First-principles data

[r2SCAN+rVV10] Cs2 O1 (Pbcn): energy of formation = -1.1 eV/atom; vs experiment: Cs2 O1 (R-3m): formation enthalpy = -345.9 kJ/mol, or -1.195 eV/atom (298 K, thermochemical tables)
[r²SCAN] N1 Si3 Th5 (P6₃/mcm): energy of formation = -0.9 eV/atom
[r²SCAN] Bi1 O3 Pm1 (C2): energy of formation = -2.4 eV/atom
[r²SCAN] B4 Mo1 Sc1 (Cmmm): energy of formation = -0.6 eV/atom
[r²SCAN] ordered TiNI₀.₅Br₀.₅ (Pmm2): energy of formation = -1.5 eV/atom
[r2SCAN+U] C1 Ni1 O3 (P6₃22): energy of formation = -1.4 eV/atom; vs experiment: C1 Ni1 O3 (R-3c): formation enthalpy = -689.1 kJ/mol (single crystal, 298 K)
[r2SCAN+rVV10] HfZrO2S2 (P4mm): energy of formation = -2.8 eV/atom
[GGA-PBE] Ge4 Li5 Mn7 (P-43m): energy of formation = -0.1 eV/atom
[r2SCAN+rVV10] Cu1 O5 Se2 (C2/c): energy of formation = -0.8 eV/atom
[r²SCAN] Co1 Si1 Ta4 (P4/mcc): energy of formation = -0.4 eV/atom
[GGA-PBE] As2 V3 (P4/m): energy of formation = -0.5 eV/atom
[r2SCAN+rVV10] Be3 Cu1 Na2 P3 (R3m): energy of formation = -0.4 eV/atom
[GGA-PBE] B2 Ni2 Ta1 W1 (P2₁/m): energy of formation = -0.5 eV/atom
[r²SCAN] ordered GdMg₀.₅Zn₀.₅ (Fm-3m): energy of formation = -0.2 eV/atom
[r²SCAN] LaEuO2Se (Cmcm): energy of formation = -3.1 eV/atom
[r²SCAN] Mo₆Co₇ mu phase: energy of formation = 0.1 eV/atom
[GGA-PBE] ScCr2Te4 (C2/m): energy of formation = -0.5 eV/atom
[r²SCAN] Pd6 Sb1 Tm1 (P4/mmm): energy of formation = -0.7 eV/atom
[r2SCAN+U] Ca4 Mn1 O5 (P2₁/m): energy of formation = -3.0 eV/atom
[r2SCAN+rVV10] IOF (P212121): energy of formation = -0.7 eV/atom
[r2SCANh] cubic PbTiO3 (Pm-3m): energy of formation = -2.5 eV/atom; vs experiment: PbTiO3 (P4mm): formation enthalpy = -1194 kJ/mol (298 K, Kubaschewski's thermochemical tables)
[r2SCAN+U] F7 Nb1 V1 (Cmcm): energy of formation = -3.3 eV/atom
[GGA-PBE] C1 Sc2 (P-3m1): energy of formation = -0.4 eV/atom
[r²SCAN] As2 Ce1 Co2 (I4/mmm): energy of formation = -0.7 eV/atom
[r²SCAN] Ir1 Si2 V5 (P-4m2): energy of formation = -0.6 eV/atom
[HSEsol] K2Cd3Te4 (C222): energy of formation = -0.7 eV/atom
[r2SCAN+rVV10] Hf1 Se4 Sr2 (Pbam): energy of formation = -2.0 eV/atom
[GGA-PBEsol] Co1 Ga1 Ir1 (P4/mmm): energy of formation = -0.2 eV/atom
[HSE] Ac3 Fe4 La1 O12 (Im-3m): energy of formation = -2.7 eV/atom
[r2SCAN+rVV10] Cl2 Pt4 Se3 (I-4m2): energy of formation = -0.4 eV/atom
[r²SCAN] Ti5GeAs2 (Cmcm): energy of formation = -0.9 eV/atom
[r²SCAN] Ca3 Mn1 Ni1 O6 (R-3c): energy of formation = -2.6 eV/atom